{"formula": "tetragonal PbO", "case": "freestanding sheet, 2-layer-thick film", "xc": "HSE06@PBE", "conduction band minimum below the vacuum level [eV]": 2.16}
{"formula": "alpha-SnSe", "case": "freestanding sheet, 1 ML", "xc": "LDA", "conduction band minimum below the vacuum level [eV]": 3.79, "measured": "SnSe (orthorhombic (GeS-type, Pnma)): electron affinity 4.03 eV ((100) face, photoemission plus optical absorption)"}
{"formula": "BiSb3Se2Te4", "sg": "Pm", "case": "sheet, 2 layers", "xc": "PBE+D3(BJ)", "remark": "doubtful", "conduction band minimum below the vacuum level [eV]": 4.14}
{"formula": "monoclinic Pt3S2Se4", "sg": "C2/m", "case": "freestanding sheet, 1 ML", "xc": "r2SCAN+D3(BJ)-ATM", "conduction band minimum below the vacuum level [eV]": 4.39}
{"formula": "wolframite InNbO4(001) slab", "case": "5.1 Å thin film", "xc": "HSE03", "conduction band minimum below the vacuum level [eV]": 3.96}
{"formula": "zincblende AlN(110) slab", "case": "13.9 Å thin film", "xc": "PBE", "conduction band minimum below the vacuum level [eV]": 2.96, "measured": "AlN (P63mc): electron affinity 1.9 eV"}
{"formula": "W2MoTe2S2Se2", "case": "freestanding sheet", "xc": "WC", "conduction band minimum below the vacuum level [eV]": 3.78}
{"formula": "zincblende CdTe(110) slab", "sg": "F-43m", "case": "7.0 Å thin film", "xc": "LDA", "conduction band minimum below the vacuum level [eV]": 3.99, "measured": "CdTe (F-43m): electron affinity 4.28 eV"}
{"formula": "orthorhombic Ga2S3(100) slab", "sg": "Imm2", "case": "12.6 Å thin film", "xc": "r2SCAN", "conduction band minimum below the vacuum level [eV]": 3.95}
{"formula": "ZrO2", "sg": "P42/nmc", "case": "(100) surface, 10.9 Å film", "xc": "r2SCAN+rVV10", "remark": "doubtful: the cells may differ in a second way, such as a distortion that only some of them made, so their differences needn't come from the stated change", "conduction band minimum below the vacuum level [eV]": 2.19, "measured": "ZrO2 (phase not stated): electron affinity 2.07 eV"}
{"formula": "Sc6Se3TeS5", "case": "freestanding sheet", "xc": "PBEsol", "remark": "doubtful", "conduction band minimum below the vacuum level [eV]": 5.11}
{"formula": "orthorhombic Cd2ZnS2Se(100) slab", "sg": "Imm2", "case": "6.1 Å thin film", "xc": "WC", "conduction band minimum below the vacuum level [eV]": 3.83}
{"formula": "2H-MoTe2", "sg": "P6_3/mmc", "case": "freestanding sheet, 2-layer-thick film", "xc": "HSE06@PBE", "conduction band minimum below the vacuum level [eV]": 3.54, "measured": "MoTe2 (P63/mmc): electron affinity 4.14 eV (film, 5.6 nm, UPS valence edge combined with the Tauc gap)"}
{"formula": "alpha-cristobalite SiO2", "sg": "P41212", "case": "(001) surface, 8.8 Å film", "xc": "LDA", "conduction band minimum below the vacuum level [eV]": 4.81, "measured": "SiO2 (amorphous): electron affinity 0.9 eV (300 K, approximate)"}
{"formula": "orthorhombic Cu2SO4", "sg": "Fddd", "case": "freestanding sheet, 2-layer-thick film", "xc": "r2SCAN+D4", "conduction band minimum below the vacuum level [eV]": 3.27}
{"formula": "trigonal In3Al3P3Sb2As(10-10) slab", "sg": "P31m", "case": "6.3 Å thin film", "xc": "r2SCAN", "conduction band minimum below the vacuum level [eV]": 4.51}
{"formula": "2H-SiC(10-10) slab", "sg": "P6_3mc", "case": "d_slab = 8.0 Å, hydrogen termination", "xc": "PBEsol", "conduction band minimum below the vacuum level [eV]": 2.16}
{"formula": "monoclinic Pb6S5Se(100) slab", "sg": "C2/m", "case": "6.4 Å thin film", "xc": "LAK", "conduction band minimum below the vacuum level [eV]": 4.21}
{"formula": "Ga2AlSb3", "sg": "P3m1", "case": "(11-20) surface, 4.4 Å film", "xc": "HSE06@PBE", "conduction band minimum below the vacuum level [eV]": 3.59}
{"formula": "orthorhombic Ta2O5(110) slab", "sg": "Cmmm", "case": "11.0 Å thin film", "xc": "LDA", "conduction band minimum below the vacuum level [eV]": 4.48, "measured": "Ta2O5 (phase not stated): electron affinity 3.3 eV"}
{"formula": "GeSb2Se2Te2", "case": "neutral missing Ge atom in a sheet, calculated in a cell of 28 atoms", "xc": "rVV10", "remark": "doubtful", "conduction band minimum below the vacuum level [eV]": 5.20}
{"formula": "PbCdSeTe", "sg": "R3m", "case": "(11-20) surface, 4.3 Å film", "xc": "HSE06", "conduction band minimum below the vacuum level [eV]": 3.16}
{"formula": "orthorhombic GeSiO4(100) slab", "sg": "Pmn2_1", "case": "4.2 Å thin film", "xc": "HSE06@PBE", "conduction band minimum below the vacuum level [eV]": 6.64}
{"formula": "orthorhombic SnGeSeTe", "sg": "Pmc2_1", "case": "freestanding sheet, 1 ML", "xc": "HSE06@PBE", "remark": "doubtful", "conduction band minimum below the vacuum level [eV]": 3.20}